Computed values

L12 FePt₃
functional: r²SCAN+D4
enthalpy of formation: -0.3 eV per atom
lab value: formation enthalpy = -82.6 kJ/mol (give or take 0.024)

Tl3AsSe3 (R3m)
functional: vdW-DF3-opt2
enthalpy of formation: -0.3 eV per atom

Pb7O4(BO3)Br3 (C2/c)
functional: optB86b-vdW
enthalpy of formation: -1.4 eV per atom

monoclinic potassium hexafluoroyttrate
functional: revTPSS
enthalpy of formation: -3.3 eV per atom

PbO (lead(II) oxide) (P4/nmm)
functional: HSE06, corrected for spin-orbit coupling
enthalpy of formation: -0.9 eV per atom
lab value: formation enthalpy = -217.3 kJ/mol (litharge, 298 K)

pyrite-type ruthenium diselenide
functional: vdW-DF3-opt2
enthalpy of formation: -0.4 eV per atom
lab value: formation enthalpy = -162.1 kJ/mol (298.15 K, static decomposition pressures)

RhAs₃ (rhodium triarsenide) (Im3̄)
functional: GGA-PBEsol
enthalpy of formation: -0.5 eV per atom

Th₃N₄ (thorium(IV) nitride) (R3̄m)
functional: r²SCAN
enthalpy of formation: -1.8 eV per atom
lab value: formation enthalpy = -309 kcal/mol (298 K)

rock salt potassium fluoride
functional: revPBE
enthalpy of formation: -2.6 eV per atom
lab value: formation enthalpy = -134.5 kcal/mol, or -2.916 eV/atom (from solid metal and gaseous halogen)

γ-CuTi-type ZrAg
functional: GGA-PBEsol
enthalpy of formation: -0.2 eV per atom

sigma-phase Ta₂Al
functional: r²SCAN+D4
enthalpy of formation: -0.3 eV per atom
lab value: formation enthalpy = -34.2 kJ/mol (298 K, Knudsen effusion mass spectrometry)

monazite europium phosphate
functional: r²SCAN0
enthalpy of formation: -3.1 eV per atom
lab value: formation enthalpy = -3.231 eV/atom (powder, 298 K, oxide melt solution calorimetry)

LiCa₃OsO₆ (lithium calcium osmium oxide) (R3̄c)
functional: r²SCAN0
enthalpy of formation: -2.5 eV per atom

Li₃NiCoMnO₆ (C2)
functional: vdW-DF-cx
enthalpy of formation: -1.7 eV per atom

NaCl-type gadolinium arsenide
functional: B3LYP
enthalpy of formation: -1.7 eV per atom
lab value: formation enthalpy = -74.4 kcal/mol (NaCl structure)

USi₃ (uranium trisilicide) (Pm3̄m)
functional: PET-OMATPES (a learned potential that was trained on r²SCAN), at its own relaxed structure and not DFT's
enthalpy of formation: -0.3 eV per atom
lab value: formation enthalpy = -31.6 kcal/mol, or -0.343 eV/atom (298 K)